| crystal | space group | case | method | mean atomic volume [Å^3/atom] | lab value |
|---|---|---|---|---|---|
| trigonal GaBP2 | P3m1, trigonal | - | PET-MAD-S 1.6 (machine-learned potential) | 15.7 | - |
| zinc-blende AlP | - | +0.5% biaxial strain in the (001) plane | r²SCAN | 20.6 | - |
| CuAu-ordered Ga2AsP | P-4m2, tetragonal | - | PBEsol | 21.4 | - |
| cubic Cu2O | Pn-3m, cubic | - | PET-OMAD-S (machine-learned potential) | 12.6 | volume 12.97 Å³/atom (diffraction) |
| tetragonal Ti2Cd | I4/mmm, tetragonal | - | PET-OMat-S (machine-learned potential) | 18.5 | volume 18.36 Å³/atom (diffraction) |
| tetragonal B3N2P | I-4m2, tetragonal | - | PBEsol | 7.6 | - |
| rhombohedral KYS2 | R-3m, rhombohedral | +1.5% biaxial strain in the (0001) plane | PW91 | 26.7 | unstrained KYS2 (R-3m): volume 25.54 Å³/atom (293 K, diffraction) |
| B2 IrAl | - | - | optB86b-vdW | 13.6 | - |
| KLuS2 | R-3m | - | PBE | 25.1 | volume 24.61 Å³/atom (301 K, diffraction) |
| cubic BaF2 | - | at 7.5 GPa | PBE | 18.8 | BaF2 (Fm-3m) at ambient pressure: volume 19.86 Å³/atom (diffraction) |
| B3 BeSe | - | -0.75% uniaxial strain along [111] | LDA | 16.4 | - |
| graphite (C) | P6_3/mmc, hexagonal | - | PBE+D2 | 8.5 | volume 8.82 Å³/atom (diffraction) |
| tetragonal YLuV2O8 | I-4m2, tetragonal | - | PBEsol | 12.9 | - |
| delafossite AgInO2 | - | +1.5% biaxial strain in the (0001) plane | PBE | 15.7 | unstrained AgInO2 (R-3m): volume 14.63 Å³/atom (diffraction) |
| pyrite-type OsS2 | Pa-3, cubic | - | PBEsol | 14.7 | volume 14.79 Å³/atom (diffraction) |
| hexagonal BaAuSb | P6_3/mmc, hexagonal | - | PBEsol | 30.0 | volume 30.23 Å³/atom (diffraction) |